Simulation summary

trigonal Al$_6$N$_2$P$_3$As [P3m1] by DFT-HSE06 → calculated band gap 0.2 eV
tetragonal Mg$_2$Sc$_2$Ni [I4/mmm], (001)-plane biaxial strain: +1% by DFT-PBEsol → lowest optical phonon at the zone centre (negative if imaginary) 115.4 cm⁻¹
tetragonal ordered Hg$_{0.5}$Cd$_{0.5}$Se$_{0.75}$Te$_{0.25}$ [P$\bar{4}$m2] by DFT-HSE06 → calculated band gap 0.4 eV
tetragonal CaYNi$_2$ [P4/mmm] by BLYP (remark: doubtful: it includes the strain energy of another functional's geometry) → energy of formation -0.3 eV/atom
tetragonal Zr$_2$CuAl$_2$ [P4/mbm] by PET-OMat-S (machine-learned potential) (remark: without LO-TO splitting) → top optical phonon 385 cm-1
tetragonal Mg$_2$ScPd$_3$ [P4/mmm] by r2SCAN+SOC → volume 16 Å³/atom
tetragonal Mg$_2$Si [P4/nmm] by DFT-PBEsol → resistivity from phonons at 300 K (in the basal plane) 25.41 μΩ cm, resistivity from phonons at 300 K (along c) 58.39 μΩ cm, electron-phonon coupling constant λ 0.528, electrons' mean free path at 300 K 6.281 nm
monoclinic AgAuICl [Cm] by SevenNet-0 (machine-learned potential) → bulk modulus 6 GPa
trigonal Ge$_3$C [P$\bar{3}$m1], same cell size and shape as Si$_3$C by TM → density of states within about 0.2 eV of the Fermi level 0.223 states/eV per atom
cubic Mn$_3$Al [Fm$\bar{3}$m] by SevenNet-0 (machine-learned potential) (remark: not the ground state) → lowest optical phonon at the zone centre (negative if imaginary) 86.50 cm⁻¹
trigonal RbLiHgF$_6$ [P312] by vdW-DF-C09 → energy of formation -2.0 eV/atom
tetragonal LaGa$_3$Al [I4mm] by r2SCAN+rVV10+SOC → volume 20 Å³/atom
cubic Ti$_3$Sn [Pm$\bar{3}$m], uniaxially strained by +1% along [111] by DFT-r2SCAN (remark: without LO-TO splitting) → top optical phonon 252 cm-1
Mg2PN3 [Cmc21], -1% uniaxial strain along [001] by DFT-PBEsol (remark: without LO-TO splitting) → top optical phonon 985 cm-1
monoclinic TiSnS$_2$Se$_2$ [Pm], at 6 GPa by HSE06+D3(BJ) → volume 19 Å³/atom
AlB2-type LuB$_2$ by TM → volume 11 Å³/atom; vs expt.: volume = 11.26 Å³/atom (diffraction)
tetragonal La$_2$Rh$_4$NiPdB$_2$ [I4/mmm] by HSE12 → calculated band gap 0.0 eV
trigonal Sc$_2$MnNi$_2$Sn [P$\bar{3}$m1], same cell size and shape as Sc$_2$MnRu$_2$Sn by MACE-MPA-0 (machine-learned potential) → lowest optical phonon at the zone centre (negative if imaginary) 85.28 cm⁻¹
trigonal ordered AlP$_{0.5}$Sb$_{0.5}$ [P3m1], at 2 GPa by PBEsol+D3 → volume 24 Å³/atom
monoclinic Mg$_2$ZrS$_3$O [Cm] by HSE12s → volume 21 Å³/atom
Mg2Cd3ZnTe6 [C222] by MGGAC → hole mass (harmonic mean over directions) 0.386 m_e
monoclinic NaCd$_2$AlSe$_3$S [Cm] by DFT-PBEsol → bulk modulus 44 GPa
monoclinic LiHTe [P2$_1$/m] by DFT-r2SCAN (remark: doubtful: it relaxed to a cell whose proportions differ from the given one's by over 8%) → hole mass (harmonic mean over directions) 0.506 m_e, shear modulus (Hill average) 7.23 GPa, Young's modulus (Hill average) 18.22 GPa, Poisson's ratio (Hill average) 0.259, longitudinal speed of sound in a polycrystal 2.488 km/s
Zr2STe3 [Cm] by DFT (LDA) → density of states within about 0.4 eV of the Fermi level 0.267 states/eV per atom
rhombohedral ordered In$_{0.5}$Al$_{2.5}$N$_2$As [R3] by DFT-r2SCAN → static permittivity 12
SrBaCu2As2 [P-3m1] by DFT-HSE06 (remark: doubtful) → calculated band gap 0.4 eV
BaAl2Te4 [Cccm] by DFT-r2SCAN → volume 36 Å³/atom; vs expt.: BaAl2Te4 (P4/nbm): volume = 34.77 Å³/atom (diffraction)
tetragonal K$_2$Mg$_2$SbBi [P4mm] by DFT-PBEsol (remark: without LO-TO splitting) → top optical phonon 257 cm-1
KGeO6I [P312] by DFT-PBEsol → calculated smallest direct gap 2.769 eV
SiSeS [P21] by SCAN+rVV10 → energy of formation -0.6 eV/atom
orthorhombic ordered Mg$_{0.25}$Zn$_{0.75}$S$_{0.25}$Te$_{0.75}$ [Amm2] by DFT-r2SCAN → energy of formation -0.7 eV/atom
trigonal SbAuNiSn [P3m1] by DFT-r2SCAN → resistivity times mean free path, ρλ (in the basal plane) 10.32 10⁻¹⁶ Ω m², resistivity times mean free path, ρλ (along c) 17.08 10⁻¹⁶ Ω m²